Compound; Space group; Method; Result; expt.
monoclinic lithium ruthenate (Li2RuO3); C2/m; r2SCAN meta-GGA; compression modulus 130 GPa; -
cubic Sc3Ga5O12; Ia-3d; HSE06 hybrid DFT; calculated bandgap energy 5.45 eV; -
tetragonal thorium orthogermanate (ThGeO4); I41/a; HSE06 hybrid DFT; mean atomic volume 12.7 Å³/atom; ThGeO4 (I41/amd): volume 14.24 Å³/atom (diffraction)
hexagonal Nb3C; P6322; r2SCAN, from the Fermi surface; mean intraband plasma frequency 3.47 eV; -